First-principles data

DFT (r2SCAN) run on Ga3K2 [I4/mmm] finished: crystal density = 3.493 g/cm3, mean nearest-neighbor separation = 2.881 Å, a-axis lattice constant = 6.100 Å, cell length c = 14.68 Å, average Ga-site bond length (first coordination sphere) = 2.635 Å [experiment: a = 6.138, c = 14.815 Å (X-ray diffraction)]
hybrid DFT (HSE06) run on BAl3P2As2 [Cmm2] finished: crystal density = 3.293 g/cm3, mean nearest-neighbor separation = 2.199 Å, a-axis lattice constant = 7.536 Å, lattice parameter b = 7.592 Å, cell length c = 5.351 Å, B-site bond length averaged over the 4 nearest neighbours = 2.104 Å
DFT-PBEsol run on Cu2ZnPbSe3Te [Cm] finished: crystal density = 6.419 g/cm3, mean nearest-neighbor separation = 2.457 Å, a-axis lattice constant = 8.277 Å, lattice parameter b = 8.271 Å, cell length c = 7.095 Å, lattice angle β of the conventional cell = 125.5 deg
DFT (r2SCAN) run on CaLaPd2Pb2 [P-3m1] finished: crystal density = 9.171 g/cm3, mean nearest-neighbor separation = 2.974 Å, a-axis lattice constant = 4.848 Å, cell length c = 7.172 Å, Pd-site bond length averaged over the 3 nearest neighbours = 2.799 Å
DFT (r2SCAN) run on Fe5Ni6Ga [C2/m] finished: crystal density = 8.565 g/cm3, mean nearest-neighbor separation = 2.472 Å, a-axis lattice constant = 12.32 Å, lattice parameter b = 5.123 Å, cell length c = 4.310 Å, lattice angle β of the conventional cell = 91.58 deg
hybrid DFT (HSE06) run on TiAlAgSe4 [I-4] finished: crystal density = 4.431 g/cm3, mean nearest-neighbor separation = 2.432 Å, a-axis lattice constant = 5.908 Å, cell length c = 10.71 Å, Ti-site bond length averaged over the 4 nearest neighbours = 2.393 Å
DFT-PBEsol run on scheelite-type WPbO4 [I41/a] finished: crystal density = 8.500 g/cm3, mean nearest-neighbor separation = 1.932 Å, a-axis lattice constant = 5.464 Å, cell length c = 11.91 Å, Pb-site bond length averaged over the 8 nearest neighbours = 2.605 Å [experiment: density 8.24 g/cm³, a = 5.459, c = 12.042 Å (scheelite, single crystal, x-ray diffraction)]
DFT (r2SCAN) run on Ga8Ni3CoCa4 [Cm] finished: crystal density = 5.506 g/cm3, mean nearest-neighbor separation = 2.542 Å, a-axis lattice constant = 7.993 Å, lattice parameter b = 13.75 Å, cell length c = 5.602 Å, lattice angle β of the conventional cell = 111.0 deg
DFT (r2SCAN) run on Cu3Co3Mo4 [P3m1] finished: crystal density = 9.320 g/cm3, mean nearest-neighbor separation = 2.576 Å, a-axis lattice constant = 2.659 Å, cell length c = 21.85 Å, Cu-site bond length averaged over the 12 nearest neighbours = 2.634 Å
rVV10 run on C14H10N4Se4 [P-1], at a pressure of 1 GPa finished: crystal density = 2.600 g/cm3, mean nearest-neighbor separation = 1.230 Å, average Se-site bond length (first coordination sphere) = 1.894 Å
hybrid DFT (HSE06) run on Cu3Au3P2S8 [P1] finished: crystal density = 5.635 g/cm3, mean nearest-neighbor separation = 2.152 Å, a-axis lattice constant = 6.176 Å, lattice parameter b = 6.358 Å, cell length c = 8.267 Å, Au-site bond length averaged over the 4 nearest neighbours = 2.633 Å
DFT (r2SCAN) run on FeNi [R-3m] finished: crystal density = 8.495 g/cm3, mean nearest-neighbor separation = 2.511 Å, a-axis lattice constant = 2.511 Å, cell length c = 12.30 Å, min. NN distance for Ni = 2.511 Å [experiment: FeNi (tetrataenite, P4/mmm): density 8.275 g/cm³ (calculated from cell)]
DFT-PBEsol run on FeY2C2 [C2/m], AFM stacking of FM (100) layers finished: crystal density = 5.668 g/cm3, mean nearest-neighbor separation = 2.065 Å
hybrid DFT (HSE06) run on SnSiO4 [P312], P312 order with 12% unlike pairs finished: crystal density = 3.005 g/cm3, mean nearest-neighbor separation = 1.750 Å, a-axis lattice constant = 5.304 Å, cell length c = 19.12 Å
DFT-PBEsol run on MnZnNa2Cl6 [R3] finished: crystal density = 2.913 g/cm3, mean nearest-neighbor separation = 2.497 Å, a-axis lattice constant = 6.631 Å, cell length c = 17.02 Å, Zn-site bond length averaged over the 6 nearest neighbours = 2.467 Å
rev-vdW-DF2 run on CrPS3 [C2/m] finished: crystal density = 3.216 g/cm3, mean nearest-neighbor separation = 2.173 Å, a-axis lattice constant = 5.914 Å, lattice parameter b = 10.22 Å, cell length c = 6.429 Å, lattice angle β of the conventional cell = 107.9 deg
DFT (r2SCAN) run on RuHf3Pb4O12 [P4/mmm] finished: crystal density = 10.14 g/cm3, mean nearest-neighbor separation = 2.192 Å, a-axis lattice constant = 4.077 Å, cell length c = 16.33 Å, Pb-site bond length averaged over the 12 nearest neighbours = 2.884 Å
DFT (r2SCAN) run on NaIBr6 [P-1] finished: crystal density = 3.268 g/cm3, mean nearest-neighbor separation = 2.650 Å, a-axis lattice constant = 4.306 Å, lattice parameter b = 7.704 Å, cell length c = 9.830 Å, Na-site bond length averaged over the 6 nearest neighbours = 3.000 Å
DFT-PBEsol run on CoPt2W [Cmcm] finished: crystal density = 18.97 g/cm3, mean nearest-neighbor separation = 2.629 Å, a-axis lattice constant = 5.337 Å, lattice parameter b = 9.468 Å, cell length c = 4.386 Å, Pt-site bond length averaged over the 12 nearest neighbours = 2.706 Å
DFT (r2SCAN) run on ScIrRu2 [P4/mmm] finished: crystal density = 12.24 g/cm3, mean nearest-neighbor separation = 2.744 Å, a-axis lattice constant = 3.880 Å, cell length c = 3.959 Å, Ru-site bond length averaged over the 12 nearest neighbours = 2.762 Å
hybrid DFT (HSE06) run on CdBe2BaB2O6F2 [P-3] finished: crystal density = 4.623 g/cm3, mean nearest-neighbor separation = 1.609 Å, a-axis lattice constant = 4.676 Å, cell length c = 8.030 Å, Cd-site bond length averaged over the 6 nearest neighbours = 2.323 Å
DFT (r2SCAN) run on NbScO4 [C2/c] finished: crystal density = 5.074 g/cm3, mean nearest-neighbor separation = 1.930 Å, a-axis lattice constant = 6.866 Å, lattice parameter b = 10.56 Å, cell length c = 4.961 Å, lattice angle β of the conventional cell = 132.7 deg
DFT (r2SCAN) run on Ir4Ti3Mg [R-3m] finished: crystal density = 13.08 g/cm3, mean nearest-neighbor separation = 2.641 Å, a-axis lattice constant = 4.384 Å, cell length c = 21.45 Å, Ir-site bond length averaged over the 14 nearest neighbours = 2.863 Å
DFT (r2SCAN) run on AlCu2Sc2 [Immm] finished: crystal density = 4.732 g/cm3, mean nearest-neighbor separation = 2.565 Å, a-axis lattice constant = 4.108 Å, lattice parameter b = 5.230 Å, cell length c = 7.969 Å, Cu-site bond length averaged over the 10 nearest neighbours = 2.724 Å